DFT-PBE run on wurtzite cadmium(II) sulfide (P6_3mc), Br-for-S substitution (BrS), 1 out of 18 finished: length of lattice vector a = 4.219 Å, lattice parameter c = 6.884 Å, average of the 4 shortest interatomic distances from the doping site = 2.894 Å, change in average atomic volume = 2.448 %
PBE+D3(BJ) run on Pt2SSe2Te (P3m1) finished: length of lattice vector a = 3.804 Å, lattice parameter c = 9.556 Å
DFT-r2SCAN run on Ga2PAs (Pmn21), Te substituting for P, 1 in 8 finished: length of lattice vector a = 3.983 Å, unit cell dimension b = 7.948 Å, lattice parameter c = 5.598 Å, average of the 4 shortest interatomic distances from the doping site = 2.681 Å, change in average atomic volume = 3.258 %
DFT-PBEsol run on Si3CGe2 (I-4m2) finished: length of lattice vector a = 3.657 Å, lattice parameter c = 15.72 Å
PBE+D3(BJ) run on Ga3TlGe4Te4 (P1), Sn-for-Ga substitution (SnGa) (site 2 of 3), 1 out of 6 finished: length of lattice vector a = 4.152 Å, unit cell dimension b = 7.193 Å, lattice parameter c = 11.94 Å, average of the 4 shortest interatomic distances from the doping site = 2.801 Å, change in average atomic volume = 1.862 %
rev-vdW-DF2 run on WMo3Se2Te6 (P-6m2) finished: length of lattice vector a = 3.477 Å, lattice parameter c = 27.62 Å
DFT-r2SCAN run on ordered In0.5Ga1.5O3 (Cm), N-for-O substitution (NO) (site 6 of 6), 1 out of 18 finished: length of lattice vector a = 12.63 Å, unit cell dimension b = 3.135 Å, lattice parameter c = 5.955 Å, average of the 3 shortest interatomic distances from the doping site = 1.958 Å, change in average atomic volume = 0.825 %
DFT-r2SCAN run on Ga2NP (P3m1), Te substituting for P, 1 in 9 finished: length of lattice vector a = 3.551 Å, lattice parameter c = 5.892 Å, average of the 4 shortest interatomic distances from the doping site = 2.543 Å, change in average atomic volume = 3.113 %
DFT-PBE run on TaMoS4, sheet finished: length of lattice vector a = 3.276 Å, unit cell dimension b = 5.685 Å, distance between the outermost atomic planes = 3.122 Å
DFT-r2SCAN run on NbTaCN (Pmm2) finished: length of lattice vector a = 2.864 Å, unit cell dimension b = 2.995 Å, lattice parameter c = 5.196 Å
DFT-PBEsol run on tetragonal zirconium oxide finished: length of lattice vector a = 3.585 Å, lattice parameter c = 5.178 Å [experiment: a = 3.596, c = 5.177 Å (diffraction)]
DFT-r2SCAN run on zinc-blende germanium carbide, P-for-C substitution (PC), 25% P-doped finished: length of lattice vector a = 4.806 Å, average of the 4 shortest interatomic distances from the doping site = 2.317 Å, change in average atomic volume = 16.21 %
DFT (LDA) run on Ti2HfCN2 (P-3m1), V substituting for Ti, 1 in 8 finished: length of lattice vector a = 3.064 Å, lattice parameter c = 7.370 Å, average of the 6 shortest interatomic distances from the doping site = 2.134 Å, change in average atomic volume = -0.752 %
DFT-PBEsol run on TmRbS2 (R-3m) finished: length of lattice vector a = 4.002 Å, lattice parameter c = 22.51 Å [experiment: a = 4.02, c = 22.838 Å]
DFT-PBEsol run on NiAl2 (P-3m1), Ge substituting for Al, 1 in 18 finished: length of lattice vector a = 2.789 Å, lattice parameter c = 6.028 Å, average of the 3 shortest interatomic distances from the doping site = 2.447 Å, change in average atomic volume = 0.156 %
DFT-r2SCAN run on GaIn3As2Sb2 (Pm), Sn-for-Sb substitution (SnSb) (4-fold site), 12.5% Sn-doped finished: length of lattice vector a = 6.234 Å, unit cell dimension b = 5.645 Å, lattice parameter c = 6.336 Å, average of the 4 shortest interatomic distances from the doping site = 2.887 Å, change in average atomic volume = -0.236 %
DFT-PBEsol run on GeSi2 (P3m1) finished: length of lattice vector a = 3.895 Å, lattice parameter c = 9.515 Å
DFT-PBEsol run on Sn8AuPd (C222) finished: length of lattice vector a = 6.463 Å, unit cell dimension b = 11.51 Å, lattice parameter c = 6.499 Å, theoretical density = 8.607 g/cm³, average nearest-neighbour interatomic distance = 2.794 Å, closest atom–atom distance = 2.782 Å
DFT-PBEsol run on MoHfN2 (P-6m2) finished: length of lattice vector a = 2.975 Å, lattice parameter c = 5.515 Å, theoretical density = 11.88 g/cm³, average nearest-neighbour interatomic distance = 2.180 Å, closest atom–atom distance = 2.156 Å
DFT-r2SCAN run on indium(III) arsenide (InAs) (Pa-3) finished: length of lattice vector a = 7.476 Å, theoretical density = 6.033 g/cm³, average nearest-neighbour interatomic distance = 2.619 Å, closest atom–atom distance = 2.619 Å [experiment: InAs (F-43m): density = 5.66 g/cm³ (given as specific gravity)]
DFT-PBE run on In2PO5 (P-1) finished: length of lattice vector a = 5.330 Å, unit cell dimension b = 6.456 Å, lattice parameter c = 6.972 Å, theoretical density = 5.385 g/cm³, average nearest-neighbour interatomic distance = 1.786 Å, average distance from P to its 4 nearest neighbors = 1.558 Å [experiment: a = 5.22, b = 6.322, c = 6.789 Å (crystal structure determination, on the paper's own axes)]
DFT-r2SCAN run on ordered ZnSe0.5S0.5 (P-4m2), I-for-S substitution (IS), 1 out of 8 finished: length of lattice vector a = 3.971 Å, lattice parameter c = 5.597 Å, average of the 4 shortest interatomic distances from the doping site = 2.810 Å, change in average atomic volume = 4.596 %
DFT-r2SCAN run on Ga3AlP2As2 (P1), Zn substituting for Al, 1 in 4 finished: length of lattice vector a = 3.931 Å, unit cell dimension b = 6.809 Å, lattice parameter c = 6.799 Å, average of the 4 shortest interatomic distances from the doping site = 2.384 Å, change in average atomic volume = -0.290 %
DFT-PBEsol run on ordered Ge0.2Si0.8 (R3m) finished: length of lattice vector a = 3.873 Å, lattice parameter c = 47.41 Å
PBE+D3(BJ) run on CrWS2Se2 (P3m1), Sb-for-S substitution (SbS) (next to 3 Cr), -2% biaxial strain in the (0001) plane, 1/8 doping finished: length of lattice vector a = 3.097 Å, lattice parameter c = 12.60 Å, average of the 3 shortest interatomic distances from the doping site = 2.647 Å, change in average atomic volume = 1.570 %
DFT-PBE run on Al5GaN6 (P31m), Pb-for-Al substitution (PbAl) (site 1 of 2), 1 out of 15 finished: length of lattice vector a = 5.503 Å, lattice parameter c = 5.150 Å, average of the 4 shortest interatomic distances from the doping site = 2.255 Å, change in average atomic volume = 4.062 %
DFT-r2SCAN run on Pb3CdSe2Te2 (C2/m) finished: length of lattice vector a = 7.654 Å, unit cell dimension b = 4.423 Å, lattice parameter c = 14.60 Å, theoretical density = 7.831 g/cm³, average nearest-neighbour interatomic distance = 3.073 Å, average distance from Se to its 6 nearest neighbors = 3.094 Å
PBE+D3(BJ) run on HfSTe (P3m1), Bi-for-Te substitution (BiTe), 1 out of 9 finished: length of lattice vector a = 3.710 Å, lattice parameter c = 6.309 Å, average of the 3 shortest interatomic distances from the doping site = 3.059 Å, change in average atomic volume = -0.436 %
DFT-PBEsol run on Ni2B (I4/mcm) finished: length of lattice vector a = 4.920 Å, lattice parameter c = 4.208 Å, theoretical density = 8.358 g/cm³, average nearest-neighbour interatomic distance = 2.108 Å, closest atom–atom distance = 2.104 Å [experiment: a = 4.991, c = 4.247 Å (diffraction), density = 7.9 g/cm³ (CuAl2 type)]
PBE+D3(BJ) run on Bi3Te2S (P-3m1), B-for-S substitution (BS), 25% B-doped finished: length of lattice vector a = 4.263 Å, lattice parameter c = 23.28 Å, average of the 3 shortest interatomic distances from the doping site = 2.510 Å, change in average atomic volume = -1.832 %
DFT-r2SCAN run on Ge5Si (Imm2) finished: length of lattice vector a = 3.984 Å, unit cell dimension b = 11.95 Å, lattice parameter c = 5.628 Å, theoretical density = 4.850 g/cm³, average nearest-neighbour interatomic distance = 2.420 Å, shortest distance between non-H atoms = 2.401 Å
DFT-r2SCAN run on Ge2Si3C3Sn2 (P3m1) finished: length of lattice vector a = 3.600 Å, lattice parameter c = 14.94 Å